First-principles data

formula  space group  system  observed  functional  result
2H-tungsten diselenide  -  uniaxially strained by +3% along [11-20], zero transverse strain  -  r²SCAN+D3(BJ)  mean distance to the nearest neighbour 2.528 Å; shortest distance from Se to its first shell of neighbours 2.528 Å; longest distance from Se to its first shell of neighbours 2.548 Å
monoclinic KCu₃O₂  P2  -  -  MACE-MPA-0 (machine-learned potential)  bulk modulus 49 GPa
tetragonal YAu₂In₂  I4/mmm  -  -  PET-OMat-S (machine-learned potential)  volume 23.2 Å³/atom
rhombohedral PbSn  R-3m  -  -  DFT (r2SCAN)  volume 38.7 Å³/atom
rhombohedral LaNiSi₂  R3m  at the lattice parameters of SrNiSi₂  -  WC  calculated band gap 0.00 eV
In3O4I  P4/mmm  -  -  hybrid DFT (HSE06)  calculated band gap 0.77 eV
tetragonal Hg₂GeTe₄  I-42m  -  Hg2GeTe4 (I-4): band gap = 0.4 eV (polycrystal, Goldsmid-Sharp estimate from the measured Seebeck maximum)  SCAN0  calculated band gap 1.72 eV
orthorhombic Ta₂Nb₂CN₃  Pmm2  -  -  PET-OMat-S (machine-learned potential)  volume 11.2 Å³/atom
tetragonal ordered Cs₀.₅K₀.₅NaSe  P4mm  -  -  MS0  volume 31.8 Å³/atom
Au3PS4  I-42m  -  -  DFT (LDA)  volume 20.1 Å³/atom
orthorhombic Ba₂SrAu  Amm2  -  -  hybrid DFT (HSE06)  density of states within about 0.2 eV of the Fermi level 0.716 states/eV per atom; mean Fermi velocity 3.471 10⁵ m/s
tetragonal Sc₃NiIn₂  P4/mmm  -  -  PBEsol+SOC  net moment 0.06 μB/atom
K6O2S  P-31m  at 3 GPa  -  PBEsol0  lowest optical phonon at the zone centre (negative if imaginary) -52.46 cm⁻¹
hexagonal Ti₃C₂Si  P6₃/mmc  -  resistivity = 23 μΩ cm (300 K), resistivity = 22.2 μΩ cm (ceramic)  DFT (PBEsol)  resistivity from phonons at 300 K (in the basal plane) 14.13 μΩ cm; resistivity from phonons at 300 K (along c) 19.33 μΩ cm; electron-phonon coupling constant λ 0.282; electrons' mean free path at 300 K 10.97 nm
RhBr3  C2/m  -  -  hybrid DFT (HSE06)  calculated smallest direct gap 2.638 eV
trigonal Pd₂Mg₃  P-3m1  -  -  DFT (r2SCAN)  energy of formation -0.53 eV/atom